Simulation summary

InSe in R-3m by DD-r²SCANH with spin-orbit coupling => theoretical band gap 1.40 eV; vs observed: InSe (phase not stated): band gap 1.2 eV (approximate)
rhombohedral CaTiF6 in No. 148 by r2SCAN meta-GGA => volume 16.3 Å³ per atom; vs observed: CaTiF6 (R-3m): volume 16.99 Å³/atom (diffraction)
orthorhombic La3Ir2C2Sb in No. 47 by r²SCAN+rVV10 => density 8.96 g/cm³, energy above competing phases 90 meV/atom, cohesive energy 6.46 eV/atom, states at Fermi level 0.49 per eV per atom
cubic Na2AuPb in No. 216 by anisotropic Eliashberg theory in PBEsol => superconducting temperature by anisotropic Eliashberg theory 0.4 K
rhombohedral Sc2N in No. 166 by linear response in PBEsol => electron-phonon coupling λ 0.31
rhombohedral RhPdH2 in No. 166 by r2SCAN meta-GGA => volume 8.4 Å³ per atom
cristobalite-type BAsO4 by HSE06 hybrid DFT => magnetic moment 0.00 μB per atom
hexagonal MgCN2 in No. 194 by r2SCAN meta-GGA (remark: without LO-TO splitting) => highest zone-center phonon 2286 cm⁻¹